Cu₂GeSe₃ (Cc, no. 9) by AM05 (remark: doubtful: it includes the strain energy of another functional's geometry) => formation energy -0.13 eV per atom [measured: formation enthalpy = -170 kJ/mol, or -0.3 eV per atom (at 298 K, by electromotive force measurements)]
B₂PAs (I-42d, no. 122), -0.8% uniaxial strain parallel to [001] by PBEsol => m_e* 0.30 m_e
CO2 (Cmce), at 2 GPa by SOGGA11 => m_e* 1.67 m_e
AlB2-type NbB₂ by r²SCAN => average DOS within approximately ±0.2 eV of the Fermi level 0.331 states/eV per atom, average Fermi velocity 8.520 10⁵ m/s